Simulation summary

Crystal	Space group	Case	Functional	Remark	Result	observed
NaBH₈O₇	#2	(001)-plane biaxial strain: +2%	MACE-MPA-0+D3(BJ) (machine-learned potential)	-	atomic volume 8.8 A^3/atom	unstrained NaBH8O7 (P-1): volume 8.69 Å³/atom (diffraction)
Li₄GeCS₆	#8	-	DFT-PBE	-	crystal density 2.069 g/cc; mean nearest-neighbour (NN) spacing 2.097 Å; unit-cell parameter a 6.551 Å; cell length b 11.25 Å; unit-cell parameter c 6.662 Å; conventional-cell β 94.63 °	-
SnGeTi2O8	P3	-	DFT (r2SCAN)	-	unit-cell parameter a 5.700 Å; unit-cell parameter c 9.701 Å; crystal density 2.525 g/cc; mean nearest-neighbour (NN) spacing 1.785 Å; shortest O–neighbor distance in the first coordination shell 1.724 Å; distance from oxygen to the furthest atom in its first coordination sphere 1.936 Å	-
barium lead titanium oxide (BaPbTi₂O₆)	#99	-	GW (G₀W₀@PBE)	-	calculated band gap 3.34 eV	-
Y₂TiSiO₇	#8	-	DFT (r2SCAN)	-	crystal density 3.980 g/cc; mean nearest-neighbour (NN) spacing 1.802 Å; unit-cell parameter a 6.891 Å; cell length b 9.126 Å; unit-cell parameter c 4.957 Å; conventional-cell β 101.8 °	-
Mo2SeTe3	P3m1	-	PBE+D3(BJ)	-	unit-cell parameter a 3.441 Å; unit-cell parameter c 13.45 Å; crystal density 7.870 g/cc; mean nearest-neighbour (NN) spacing 2.657 Å; shortest Te–neighbor distance in the first coordination shell 2.705 Å; distance from tellurium to the furthest atom in its first coordination sphere 2.717 Å	-
Ti2N2O	Cmc21	-1% uniaxial strain along [001]	SevenNet-0 (machine-learned potential)	-	strain energy per atom 0.292 meV/atom; uniaxial stress σ (positive in tension) -0.565 GPa	-
Cd₄As₂S	#156	(0001)-plane biaxial strain: -2%	DFT-PBE	-	atomic volume 29.4 A^3/atom	-
strontium titanium niobium oxide (Sr₂TiNbO₆)	#123	-	SevenNet-0 (machine-learned potential)	-	C44 67.23 GPa	-
Co2NiCu	I4/mmm	-	AM05	-	near-Fermi-level density of states (DOS, window half-width ≈ 0.2 eV) 1.178 states/eV per atom; mean Fermi velocity ⟨vF⟩ 2.637 10⁵ m/s; spin polarization near EF -71.32 %; highest spin moment of any atom 1.585 Bohr magnetons	-
Ge2N2O	Cmc21	-	MACE-MPA-0 (machine-learned potential)	-	atomic volume 14.2 A^3/atom	volume 13.68 Å³/atom (diffraction)
ordered Hf₀.₅Ti₀.₅O₂	#47	+4.5% shear, axes [100] and [010]	DFT-PBE	-	mean nearest-neighbour (NN) spacing 2.009 Å; shortest Ti–neighbor distance in the first coordination shell 1.970 Å; distance from titanium to the furthest atom in its first coordination sphere 2.065 Å	-
scandium niobate	#115	pressurized to 6 GPa	SevenNet-0 (machine-learned potential)	-	atomic volume 10.4 A^3/atom	-
yttrium scandium indium nitride (YSc₂In₃N₆)	#8	-	DFT (r2SCAN)	doubtful: it includes the strain energy of another functional's geometry	ΔHf -1.02 eV per atom	-
cadmium chloride	#166	+1.5% shear, axes [11̄00] and [0001]	rev-vdW-DF2	-	calculated minimum direct energy gap 3.448 eV	unstrained CdCl2 (R-3m): band gap 6.4 eV (single crystal, near-normal-incidence reflectance)
LiAsF6	R-3	+1.6% biaxial strain in the (0001) plane, other dimensions held	DFT (r2SCAN)	-	mean nearest-neighbour (NN) spacing 1.778 Å; shortest As–neighbor distance in the first coordination shell 1.744 Å; distance from arsenic to the furthest atom in its first coordination sphere 1.744 Å	-
Pb2SSe	Amm2	-	HSE06@PBE	-	calculated minimum direct energy gap 1.330 eV	PbS0.5Se0.5 (alloy, Fm-3m): band gap 0.33 eV (300 K)
yttrium protactinium oxide (YPaO₄)	#141	(001)-plane biaxial strain: +1.5%	r2SCAN+D3(BJ)	-	atomic volume 13.1 A^3/atom	-
HfMoGe2	Immm	-	MACE-MPA-0 (machine-learned potential)	-	ΔHf -0.18 eV per atom	-
scandium indium aluminum nitride (Sc₂In₃AlN₆)	#6	uniaxial strain ε = +2% along [100]	hybrid DFT (HSE06)	-	calculated band gap 2.74 eV	-
ε-indium monoselenide	-	-	GW (G₀W₀@PBEsol)	-	calculated minimum direct energy gap 0.769 eV	band gap 1.31 eV (4 K, near-band-edge photoluminescence peak)
yttrium aluminum nitride (YAlN₂)	#156	-	DFT-PBEsol	-	calculated band gap 1.93 eV	-
LuTaS₂Se₂	#6	-	r2SCAN+D3(BJ)	-	atomic volume 23.6 A^3/atom	-
cobalt platinum carbide (Co₃Pt₃C)	#227	-	DFT-PBE	-	atomic volume 12.5 A^3/atom	-